When Pt$_2$HfS$_2$Se$_4$ (P3m1) is calculated with HSE06+D3(BJ) (remark: doubtful: it includes the strain energy of another functional's geometry), the E$_{form}$ is -0.86 eV per atom.
When InRh$_2$Pu$_2$ (P4/mbm) is calculated with LDA, the magnetic moment per atom is 1.93 Bohr magnetons per atom.
We ran HSE06 on NbWS5 (P21/m) (on the lattice of NbWSe5) and found that its DOS within ~0.4 eV of E$_F$ is 0.095 states/eV per atom.
When Mg6FeCoC8 (P-1) is calculated with PBEsol, the DOS within ~0.4 eV of E$_F$ is 0.233 states/eV per atom, the spin polarisation near the Fermi level is -9.82 % and the largest local magnetic moment (spin contribution) is 0.934 μB.
We ran r²SCAN+SOC on Hf2RuAl3 (P63/mmc) and found that its E$_{form}$ is -0.66 eV per atom.
We ran r²SCAN+D3(BJ) on Te2Se (P-3m1) and found that its density is 6.561 g/cm^3, its mean NN distance is 3.046 Å, its unit cell dimension a is 4.162 Å, its unit-cell parameter c is 5.639 Å and its d$_{min}$(Te–any atom) is 3.042 Å.
We ran rVV10 on Sn$_2$Te$_3$ (R$\bar{3}$m) (+3% biaxial strain in the (0001) plane, other dimensions held) and found that its mean NN distance is 3.081 Å, its minimum first-shell distance around Sn is 3.034 Å and its longest center-to-vertex distance in the Sn coordination polyhedron is 3.524 Å.
When InPt$_3$ (I4/mmm) is calculated with HSE12s, the single-crystal elastic constant C13 is 204.9 GPa, the single-crystal elastic constant C33 is 248.7 GPa, the single-crystal elastic constant C44 is 75.22 GPa, the ν$_{VRH}$ is 0.394, the polycrystalline longitudinal sound velocity is 3.926 km s⁻¹ and the polycrystalline transverse sound velocity is 1.643 km s⁻¹.
When AuAg$_5$La$_4$ (Amm2) is calculated with optPBE-vdW, the E$_{form}$ is -0.40 eV per atom.
We ran PET-OMat-S (machine-learned potential) on ZnCu$_2$Ag$_2$ (R$\bar{3}$m) and found that its lowest ω$_{opt}$(Γ) (< 0 if imaginary) is 39.61 cm^-1.
When TiMnLaGe$_2$ (I$\bar{4}$m2) is calculated with LDA, the magnetic moment per atom is 0.27 Bohr magnetons per atom.
We ran HSE06 on Ti$_2$Ta$_5$W (P$\bar{4}$m2) and found that its DOS within ~0.2 eV of E$_F$ is 0.751 states/eV per atom, its polycrystalline shear modulus in the Voigt-Reuss-Hill approximation is 55.45 GPa, its VRH Young's modulus is 152.4 GPa, its single-crystal elastic constant C11 is 272.9 GPa, its single-crystal elastic constant C12 is 136.4 GPa and its single-crystal elastic constant C13 is 185.1 GPa.
When Ti$_6$C (P$\bar{3}$1m) (on the lattice of Hf6C) is calculated with LDA, the DOS within ~0.2 eV of E$_F$ is 1.308 states/eV per atom.
Experiment gives C9H11ClN2O (P-1) at ambient pressure a volume of 10.41 Å³/atom (293 K, diffraction). When C9H11ClN2O (P-1) (at 1 GPa) is calculated with HSE06+D3, the V/N is 9.3 Å^3/atom.
When L12 Pd$_3$Ti is calculated with LDA (remark: doubtful: the average over energy may be far from the value at the Fermi level itself, and can even change the other way), the DOS within ~0.2 eV of E$_F$ is 0.534 states/eV per atom and the Fermi velocity averaged over the Fermi surface is 2.145 10⁵ m/s.
When In$_4$HgSb$_4$Te (R3m) is calculated with r²SCAN, the density is 5.985 g/cm^3, the mean NN distance is 2.817 Å, the unit cell dimension a is 4.642 Å, the unit-cell parameter c is 56.86 Å and the Sb-site bond length averaged over the 4 nearest neighbours is 2.833 Å.
We ran r²SCAN on Pt$_3$PdV$_6$Ta$_6$ (R3) and found that its DOS within ~0.4 eV of E$_F$ is 1.092 states/eV per atom.
We ran HSE06 on Li$_{10}$SiP$_2$Se$_{12}$ (P4$_2$mc) (+0.5% uniaxial strain along [100]) and found that its calculated minimum vertical band gap is 2.569 eV, its E$_{strained}$ − E$_{unstrained}$ is 0.045 meV/atom and its uniaxial normal stress (compression negative) is 0.125 GPa.
We ran HSE06 on AuBSe$_2$ (I$\bar{4}$2d) and found that its photon energy at which the absorption coefficient reaches 10 μm⁻¹ is 2.778 eV, its reflectivity at 589 nm is 29.28 %, its optical constant n at 589 nm is 3.356, its 589 nm extinction coefficient is 0.092, its optical constant n at 193 nm is 2.006 and its 193 nm extinction coefficient is 1.644.
When güggenite (Cu$_2$MgO$_3$) is calculated with N12, the DOS within ~0.4 eV of E$_F$ is 0.380 states/eV per atom.
When PbNi$_4$Ca$_4$ (C2/m) is calculated with HSE06, the E$_{form}$ is -0.16 eV per atom.
When Al$_4$CO$_4$ (Cmc2$_1$) (+2% biaxial strain in the (001) plane) is calculated with r²SCAN, the calculated minimum vertical band gap is 4.278 eV.
We ran PBEsol on AgIn$_2$Sb (Amm2) and found that its V/N is 27.9 Å^3/atom.
We ran PBEsol+DMFT on TiAlAgSe$_4$ (I$\bar{4}$) and found that its largest long-lived d-shell local moment in the paramagnetic state is 0.051 μB and its largest instantaneous d-shell moment m$_{inst}$ is 1.484 μB.
We ran r²SCAN+rVV10 on Zr$_2$Ba$_2$N$_5$ (P4/mmm) and found that its calculated band gap is 0.00 eV.
When V$_2$WS$_4$Se$_2$ (P$\bar{6}$m2) is calculated with r²SCAN+D3(BJ), the density is 5.557 g/cm^3, the mean NN distance is 2.416 Å, the unit cell dimension a is 3.217 Å, the unit-cell parameter c is 19.07 Å and the V-site bond length averaged over the 6 nearest neighbours is 2.367 Å.
We ran SevenNet-l3i5 (machine-learned potential) on Nb$_9$Mo (P4/mmm) (remark: without LO-TO splitting) and found that its highest optical phonon frequency at Γ is 199 cm^-1.
When CdZnRb$_2$As$_2$ (P$\bar{4}$m2) is calculated with PBEsol+D3(BJ), the calculated band gap is 0.00 eV.
We ran PBEsol on Al$_6$NiRhCo$_4$ (Imm2) (-0.5% uniaxial strain along [001]) and found that its V/N is 11.7 Å^3/atom.
We ran evGW0@r²SCAN on La3AgO6 (P2/m) (on the lattice of La3CuO6) and found that its calculated minimum vertical band gap is 3.170 eV.
When GaAl$_5$N$_5$As (P1) is calculated with HSE06, the calculated band gap is 1.81 eV.
We ran HSE06 on Ga$_2$MgSSe$_3$ (P1) (remark: doubtful: two programs disagree under PBEsol) and found that its minimum first-shell distance around Ga is 2.296 Å.